{"compound": "orthorhombic Ru2Ti2CN", "space_group": "Imm2", "method": "DFT (r2SCAN)", "volume per atom [A^3/atom]": 11.8}
{"compound": "Ba3SrO8", "space_group": "Imm2", "method": "DFT (r2SCAN)", "volume per atom [A^3/atom]": 19.9}
{"compound": "tetragonal Ti2Hf2O", "space_group": "P4/mmm", "system": "uniaxial [110] strain of +1%", "method": "PET-OMAD-S (machine-learned potential)", "volume per atom [A^3/atom]": 15.7}
{"compound": "kotulskite (PdTe)", "method": "DFT-LDA", "volume per atom [A^3/atom]": 20.4, "measured": "volume 21.17 Å³/atom (diffraction)"}
{"compound": "MgGeSbAsO8", "space_group": "Cm", "method": "hybrid DFT (HSE06)", "volume per atom [A^3/atom]": 12.0}
{"compound": "trigonal Sn2In7", "space_group": "P-31m", "system": "-0.8% isotropic strain within the (11-20) plane", "method": "DFT (PBEsol)", "volume per atom [A^3/atom]": 25.6}
{"compound": "Zr2NiGa3", "space_group": "R-3m", "method": "hybrid DFT (HSE06)", "volume per atom [A^3/atom]": 16.2}
{"compound": "CsKLi2ZrSe4", "space_group": "P2", "method": "r²SCAN+SOC", "volume per atom [A^3/atom]": 31.0}
{"compound": "In3AlP3As", "space_group": "Cm", "method": "DFT (PBEsol)", "volume per atom [A^3/atom]": 24.7}
{"compound": "orthorhombic Sn2InPtBa", "space_group": "Imm2", "method": "optB88-vdW", "volume per atom [A^3/atom]": 28.7}
{"compound": "monoclinic BiSbTe5", "space_group": "Cm", "system": "uniaxial [010] strain of -3%", "method": "DFT-LDA", "volume per atom [A^3/atom]": 34.2}
{"compound": "rhombohedral BiMg2N", "space_group": "R-3m", "method": "HSE12+SOC", "volume per atom [A^3/atom]": 17.4}
{"compound": "orthorhombic AgNa4I5", "space_group": "Immm", "method": "hybrid DFT (HSE06)", "volume per atom [A^3/atom]": 33.0}
{"compound": "rhombohedral InRh2Mn", "space_group": "R-3m", "method": "r²SCAN+rVV10", "volume per atom [A^3/atom]": 15.1}
{"compound": "trigonal AlGaNAs", "space_group": "P3m1", "method": "hybrid DFT (HSE06)", "volume per atom [A^3/atom]": 16.5}
{"compound": "tetragonal Zr2HfSiO8", "space_group": "I-42m", "system": "pressure: 20 GPa", "method": "CAM-B3LYP", "volume per atom [A^3/atom]": 9.9}